First-principles data

monoclinic Al2Cu3Ag2 (space group C2/m), -3% uniaxial deformation along [001]
functional: vdW-DF
density of states within about 0.2 eV of the Fermi level: 0.270 states/eV per atom
energy relative to the unstrained cell: 1.003 meV/atom
uniaxial stress, positive in tension: -0.511 GPa

SbSO (space group I4/mmm)
functional: DFT-LDA
density of states within about 0.2 eV of the Fermi level: 0.111 states/eV per atom

trigonal Cd2Au2YMg (space group P-3m1), under biaxial strain of +0.5% in the (0001) plane
functional: HSE12
density of states within about 0.2 eV of the Fermi level: 0.371 states/eV per atom
energy relative to the unstrained cell: 0.623 meV/atom
mean in-plane stress, positive in tension: 1.001 GPa

Sr2Cr3As2O2 (space group I-4m2), at 4 GPa
functional: r²SCAN+rVV10
density of states within about 0.2 eV of the Fermi level: 0.263 states/eV per atom
spin polarisation near the Fermi level: 9.29 %
largest spin moment on one atom: 3.278 μB
measured: Sr2Cr3As2O2 (I4/mmm) at ambient pressure: ordered moment 3.1 μB (for Cr, 4 K, neutron powder diffraction)